Computed values

Experiment gives LiSrAs (Pnma) a volume of 23.13 Å³/atom (295 K, diffraction). With r²SCAN, we obtain for LiSrAs (space group Pnma) a volume of 23.2 Å³/atom.